Experiment gives Ga2S3 (Cc) a bulk modulus of 49 GPa (powder, high-pressure X-ray diffraction data of Lai et al.). Ga₂S₃ in Iba2 was studied in DFT-r2SCAN, where its incompressibility equals 29 GPa.
K₄Mg₂SiAs₄ in I-42m was studied in r2SCAN+rVV10, where its incompressibility equals 29 GPa.
Ag3B5O9 in P212121 was studied in DFT-r2SCAN, where its incompressibility equals 81 GPa.
Within DFT-r2SCAN, Mg3GeN in Pm-3m is found to have an incompressibility of 87 GPa.
K₃SbO₄ in P-1 was studied in r2SCAN+rVV10, where its incompressibility equals 47 GPa.
Cu₂₃O₁₂ in P222 was studied in DFT-r2SCAN, where its incompressibility equals 101 GPa.
Within r2SCAN+rVV10, Bi₂O₂Se in I4/mmm is found to have an incompressibility of 91 GPa.
Within DFT-r2SCAN, Co2AlB2 in Cmmm is found to have an incompressibility of 229 GPa.
Within DFT-r2SCAN, Li₂Nb₃Ga₇O₂ in Pmma is found to have an incompressibility of 124 GPa.
Within r2SCAN+rVV10, Li₂TaNbO₄ in Pmma is found to have an incompressibility of 175 GPa.
LaCoGe in P4/nmm was studied in DFT-PBEsol, where its incompressibility equals 69 GPa.
Sr₆Bi₂Se₃ in C2/m was studied in DFT-r2SCAN, where its incompressibility equals 28 GPa.